Computed values

AgCoO2 (R-3m), +1.5% uniaxial strain along [0001], other dimensions held by HSE (remark: doubtful: the step to a band edge, which was taken from another method's bands, may not hold here) -> calculated minimum direct band gap 3.293 eV
SnSi3C4 (#215), [111] axis strained uniaxially by -3.6% by PBE+D3 -> calculated minimum direct band gap 1.722 eV
InGaS2 (#164), at the lattice parameters of InGaSe2 by PBE+D3(BJ) -> calculated minimum direct band gap 0.543 eV
Y4Sc3GaN8 (P2/m) by AM05 (remark: doubtful: the gap is so narrow that the bands may be crossed or inverted) -> calculated minimum direct band gap 0.137 eV
InGaPAs (#160), [0001] axis strained uniaxially by -0.75% by r²SCAN -> calculated minimum direct band gap 0.340 eV
titanium orthosilicate (TiSiO4) (#5), ε = +4.5% along [001], all other strain components zero by HSEsol -> calculated minimum direct band gap 5.214 eV
Ba3Ti2SnO9 (P4/mmm) by GGA-PBE -> calculated minimum direct band gap 1.984 eV
alpha-quartz silica (#154) by r²SCAN -> calculated minimum direct band gap 6.686 eV [lab value: SiO2 (P42/mnm): optical gap = 8.75 eV (single crystal, 290 K, optical absorption threshold)]
PtO2, sheet by r²SCAN -> calculated minimum direct band gap 2.514 eV
platinum diselenide (PtSe2), 2D sheet, biaxially strained in plane by +4.8% by GGA-PBEsol -> calculated minimum direct band gap 1.082 eV
TiSi2C3 (I-4m2), +2% biaxial strain in the (001) plane, other dimensions held by HSEsol -> calculated minimum direct band gap 1.684 eV
HfSi4C5 (#160) by GGA-PBEsol -> calculated minimum direct band gap 1.243 eV
hexagonal GST-147 by HSE (remark: doubtful: the step to a band edge, which was taken from another method's bands, may not hold here) -> calculated minimum direct band gap 0.368 eV
WMoSe2Te2 (#187), -2.25% biaxial strain parallel to (0001) by PBE+D3(BJ) -> calculated minimum direct band gap 0.824 eV
Pb2SbTaO6 (Amm2) by r²SCAN -> calculated minimum direct band gap 1.264 eV
NaPbI3 (#221) by HSEsol -> calculated minimum direct band gap 1.881 eV
Sc2LaAlO6 (#146) by GGA-PBE -> calculated minimum direct band gap 4.317 eV
copper scandium oxide (CuScO2) (#166), at the lattice parameters of CuInO2 by GW (G₀W₀@PBE) -> calculated minimum direct band gap 3.559 eV [lab value: unstrained CuScO2 (3-layer polytype, R-3m): optical gap = 3.88 eV (powder, UV-vis absorption spectra)]
HfSiC2 (#186), at the lattice parameters of TiSiC2 by HSE -> calculated minimum direct band gap 1.696 eV
SnGe3Te4 (C2/m) by HSE -> calculated minimum direct band gap 0.470 eV
GaLu3O6 (#146) by MS2 -> calculated minimum direct band gap 3.927 eV
lithium hexachloroniobate (LiNbCl6) (#148), [0001] axis strained uniaxially by -2.4% by HSE -> calculated minimum direct band gap 3.100 eV
Zn2Cd2HgSe5 (#156) by HSE -> calculated minimum direct band gap 0.929 eV
MgZn4S5 (#8), at the lattice parameters of CdZn4S5 by r²SCAN -> calculated minimum direct band gap 2.571 eV